Calculated properties

## Ca2 O6 Os1 (space group P4_2/mnm)
DFT (r2SCAN) results
formation energy from the elements: -2.06 eV/atom

## Ag2 Br6 Pb1 Sn1 (space group R-3)
r²SCAN+rVV10 results
splitting of the top two valence bands: 0.61 eV

## Cu1 Ni2 Rh1 (space group P4/mmm)
DFT (r2SCAN) results
bulk modulus B0: 210 GPa

## La4Ga2Si5 (space group P2/m)
DFT (r2SCAN) results
Drude plasma energy ħΩ_p: 2.66 eV
r.m.s. Fermi speed: 4.40 ×10⁵ m/s
interconnect figure of merit ρλ: 32.7 ×10⁻¹⁶ Ω m²
minimum plasma frequency: 2.39 eV
ħω_p (max): 3.07 eV
ρλ along the most favorable axis: 26.7 ×10⁻¹⁶ Ω m²

## Co1 Ga4 Rh3 (space group P4/mmm)
DFT (r2SCAN) results
calculated bandgap energy: 0.00 eV

## TaVFe4 (space group F-43m)
DFT (r2SCAN) results
lightness (L*): 82
colour parameter a*: 0.00
yellowness (b*): 4
C* (CIELAB color): 4

## Ca1 Rh1 Sr3 (space group C2/m)
DFT (r2SCAN) results
elastic constant C46: 0.9 GPa

## Ba2CuAu3Ge4 (space group P-4m2)
DFT (r2SCAN) results
rigidity modulus: 30.8 GPa
E: 81.1 GPa
Poisson's ratio (μ): 0.32
mass density: 9.15 g cm⁻³
B: 74.3 GPa
AU: 0.15

## Mg2Cu2Zn (space group C2/c)
DFT (r2SCAN) results
imaginary part of the dielectric constant due to interband transitions at 0.5 eV: 86
imaginary part of the dielectric constant due to interband transitions at 0.75 eV: 53
imaginary part of the dielectric constant due to interband transitions at 1 eV: 45
imaginary part of the dielectric constant due to interband transitions at 1.25 eV: 42
imaginary part of the dielectric constant due to interband transitions at 1.5 eV: 35
imaginary part of the dielectric constant due to interband transitions at 2 eV: 16

## YAu2Al (space group P63/mmc)
DFT (r2SCAN) results
mean net atomic charge of Y from Bader analysis: 1.83 e
mean net atomic charge of Au from Bader analysis: -1.66 e
mean net atomic charge of Al from Bader analysis: 1.49 e

## argyrodite-type Ag7AsS6
r²SCAN shifted to the HSE06 gap results
589 nm absorption coefficient due to k-conserving transitions: 2.0 per μm
ideal solar cell efficiency η (thickness L = 0.5 μm, direct absorption): 29.0 %

## Ba1 Ca2 Ga2 (space group I4/mmm)
DFT (r2SCAN) results
mean atomic volume: 32.7 Å³ per atom

## Cr2 Si6 V1 (space group C222)
DFT (r2SCAN) results
net magnetic moment μ: 0.11 Bohr magnetons per atom

## L21 LaCu2In
DFT (r2SCAN) results
bulk modulus B0: 79 GPa

## Ca1 Co1 P1 (space group P4/nmm)
r²SCAN+rVV10 results
imaginary part of the dielectric constant due to interband transitions at 0.5 eV: 42
imaginary part of the dielectric constant due to interband transitions at 0.75 eV: 43
imaginary part of the dielectric constant due to interband transitions at 1 eV: 34
imaginary part of the dielectric constant due to interband transitions at 1.25 eV: 20
imaginary part of the dielectric constant due to interband transitions at 1.5 eV: 13
imaginary part of the dielectric constant due to interband transitions at 2 eV: 12

## Li6B4O9 (space group P21/c)
DFT (r2SCAN) results
mean atomic volume: 9.2 Å³ per atom
observed: volume 9.33 Å³/atom (293 K, diffraction)